Formula & Symmetry & Case & experiment & Theory & Remark & Calculated E_gap [eV] \\
\hline
Sr2MnTeO6 & I4/m & - & - & HSE & not the ground state & 2.12 \\
TlBr & P63/mmc & (11-20) facet, thickness t = 11.2 Å & bulk TlBr (Pm-3m): band gap = 2.68 eV & sX-LDA & - & 2.58 \\
Mg2Sc2MnS6 & C2/m & - & - & HSE & - & 2.14 \\
La3FeC3 & Cmcm & (100) facet, thickness t = 8.6 Å & - & HSE & - & 0.00 \\
ordered Cd0.5Hg0.5S0.25Se0.75 & Amm2 & - & - & LDA & - & 0.00 \\
Y2IrSi2 & P4/mbm & (100) surface, 6.4 Å film & - & HISS+SOC & - & 0.00 \\
MnZnGa4O8 & F-43m & - & - & HSE & - & 2.86 \\
Mo4Co3 & P6/mmm & - & - & LDA & - & 0.00 \\
Au3CuIn & Pmmn & (001) surface, 15.6 Å film & - & r²SCAN+SOC & - & 0.00 \\
HfRhGe & P-62m & (10-10) facet, thickness t = 11.3 Å & - & GGA-PBEsol & - & 0.00 \\
Sc3Cu2 & P4/mmm & (101) facet, thickness t = 12.6 Å & - & BEEF-vdW & - & 0.00 \\
NbV4W5 & P4/mmm & (110) facet, thickness t = 8.7 Å & - & HSE & - & 0.00 \\
Sr2SCl2 & C2/m & - & - & DD-PBE0 & - & 6.13 \\
HfTa2Mn3 & P4/mmm & (110) facet, thickness t = 4.3 Å & - & HSE & - & 0.00 \\
hcp Al & P63/mmc & - & Al (phase not stated): band gap = 0 eV (a metal, no gap) & HSEsol & - & 0.00 \\
HfZrS2Se2 & Pm & sheet, 2 layers & - & HSE06+D3(BJ) & - & 1.41 \\
Ru2Rh & P-3m1 & (0001) facet, thickness t = 12.8 Å & - & r²SCAN & - & 0.00 \\
HgZn2SSe2 & I-4m2 & (100) facet, thickness t = 4.0 Å & - & r²SCAN & - & 1.95 \\
YbPb & P4/mmm & (110) facet, thickness t = 7.5 Å & - & r²SCAN & - & 0.00 \\
LaSc3N2O3 & Cm & - & - & HSE & - & 2.76 \\
Lu2Pt & Pnma & (001) surface, 12.7 Å film & - & r²SCAN+SOC & - & 0.00 \\
CaSn2 & - & (10-10) film, t ≈ 12 Å, outermost Sn atoms replaced with Pb & - & HSEsol & - & 0.00 \\
La3Co2Ni4 & C2/m & (010) facet, thickness t = 7.9 Å & - & r²SCAN+rVV10 & - & 0.00 \\
Sr6Co2C6P5N & Pm & - & - & evGW0@PBEsol & - & 1.19 \\